DFT results

crystal	space group	case	expt.	functional	remark	atomic volume [Å³ per atom]
Mg2Hg4Se5S	Cm	+1.5% biaxial strain in the (100) plane	-	BEEF-vdW	-	30
GaPO4	I-4	-	GaPO4 (P3121): volume = 12.74 Å³/atom (293 K, diffraction)	DFT-LDA	-	14
Ta4Pt	R-3m	-	-	GGA-PBEsol	-	17
VCrIr3Mn3	P-6m2	-	-	HSE06 hybrid DFT	doubtful: a missing or small moment may come from starting with too little spin, or none	12
Ga5N2As3	R3m	at 9 GPa	-	GGA-PBEsol	-	16
PdIn2	I4/mcm	-0.8% biaxial strain in the (100) plane	-	MACE-MPA-0 (machine-learned potential)	-	21
In3AsS2Se4	Cm	-	-	r²SCAN+D3(BJ)	-	24
PtGe2	Fm-3m	-	PtGe2 (Pnnm): volume = 17.39 Å³/atom (diffraction)	HSE06 hybrid DFT	-	18
β-Cu2HgI4	I-42m	+3% uniaxial strain along [001]	unstrained Cu2HgI4 (I-42m): volume = 32.45 Å³/atom (diffraction)	TM	-	32
InAlB2P4	Pmm2	-	-	AM05	-	17
Y2PtP	Amm2	-	-	PET-OMat-S (machine-learned potential)	-	22
HgCd4STe4	R3m	+1.6% biaxial strain in the (0001) plane	-	GGA-PBEsol	-	33
Sc2Si2S7	C2/m	-	-	GGA-PBEsol	-	22
Mo2WAl	Fm-3m	-	-	MS2	-	15
RbAlPH	P6_3mc	-1.5% biaxial strain in the (0001) plane	-	DFT-LDA	-	20
La3Zn2Ga	P4/mmm	+0.75% biaxial strain in the (100) plane	-	r2SCAN meta-GGA	-	27
LaYC4	Cmmm	-	-	PET-OMat-S (machine-learned potential)	-	16
SrAg2GaZn	Imm2	-	-	BEEF-vdW	-	23
Sr2Ge	Fm-3m	-	Sr2Ge (Pnma): volume = 33.67 Å³/atom (diffraction)	r2SCAN meta-GGA	-	37
InAl3N2P2	P3m1	-	-	HISS	-	16
Pd2Si3	P6_3/mmc	-1.2% uniaxial strain along [0001]	-	PET-OMat-S (machine-learned potential)	-	16
B2 RuAl	Pm-3m	+0.5% biaxial strain in the (110) plane	unstrained RuAl (Pm-3m): volume = 13.39 Å³/atom (diffraction)	PET-MAD-S 1.6 (machine-learned potential)	-	13
CoO	P42/mmc	-	CoO (Fm-3m): volume = 9.71 Å³/atom (diffraction)	GGA-PBEsol	-	9
scheelite-type YVO4	I41/a	-	YVO4 (I41/amd): volume = 13.28 Å³/atom (diffraction)	DFT-LDA	-	11
Y4O	Pm-3m	-	-	r²SCAN+D3(BJ)	-	24
Al2Sn2Si2O11	P-1	-	-	SCAN+rVV10	-	14
InGa5P5Sb	P3m1	+1.2% biaxial strain in the (0001) plane	-	GFN1-xTB (tight binding)	-	24
AgAuIn2S4	I-4	-	-	GGA-PBEsol	-	24
KHS	I4mm	-	-	SCAN	-	25
ordered Mg0.875Zn0.125	P-6m2	-	-	BEEF-vdW	-	22
HgSnS2	P4/mmm	-	-	rVV10	-	24
Cd4Hg4S7Se	P3m1	-	-	optB88-vdW	-	27